Simulation summary

[r²SCAN] orthorhombic LiMnO₈Pu₂ (Cmmm, orthorhombic): volume per atom = 11.9 Å³/atom
[r²SCAN] tetragonal Ca₃Ge₂ (P4/mbm, tetragonal): volume per atom = 26.8 Å³/atom
[r²SCAN] orthorhombic NiSiU (Pnma, orthorhombic): volume per atom = 16.9 Å³/atom
[r²SCAN] orthorhombic C₇Ta₂Y₅ (Cmmm, orthorhombic): volume per atom = 15.2 Å³/atom
[r²SCAN] cubic Ca₃Pt₆Si₂ (Im3̄m, cubic): volume per atom = 18.8 Å³/atom
[r²SCAN] monoclinic Cs₃Np₂O₇ (P2₁/m, monoclinic): volume per atom = 19.2 Å³/atom
[r²SCAN+U] K2CuZnF6 (P4/mbm): volume per atom = 13.3 Å³/atom
[r²SCAN+U+rVV10] triclinic Cl₃CoH₄N (P1, triclinic): volume per atom = 13.7 Å³/atom
[r²SCAN+rVV10] rhombohedral AgBa₂Si (R3m, rhombohedral): volume per atom = 39.5 Å³/atom
[r²SCAN] monoclinic Cu₂H₂KO₁₀S₂ (C2/m, monoclinic): volume per atom = 11.4 Å³/atom
[r²SCAN] Ba4In2O (P-1): volume per atom = 39.6 Å³/atom
[r²SCAN+rVV10] monoclinic AuBa₅I₅ (C2/m, monoclinic): volume per atom = 45.1 Å³/atom
[r²SCAN+rVV10] hexagonal P₄Rb₆Re (P6₃mc, hexagonal): volume per atom = 34.8 Å³/atom
[r²SCAN] monoclinic CuN₂Sr₃ (C2/c, monoclinic): volume per atom = 21.9 Å³/atom
[LDA] orthorhombic cobalt(II) niobate (CoNb₂O₆) (Pbcn, orthorhombic): volume per atom = 10.3 Å³/atom [measured: volume = 11.32 Å³/atom (diffraction)]
[r²SCAN] monoclinic AuCa₈Zn₂ (C2/m, monoclinic): volume per atom = 31.4 Å³/atom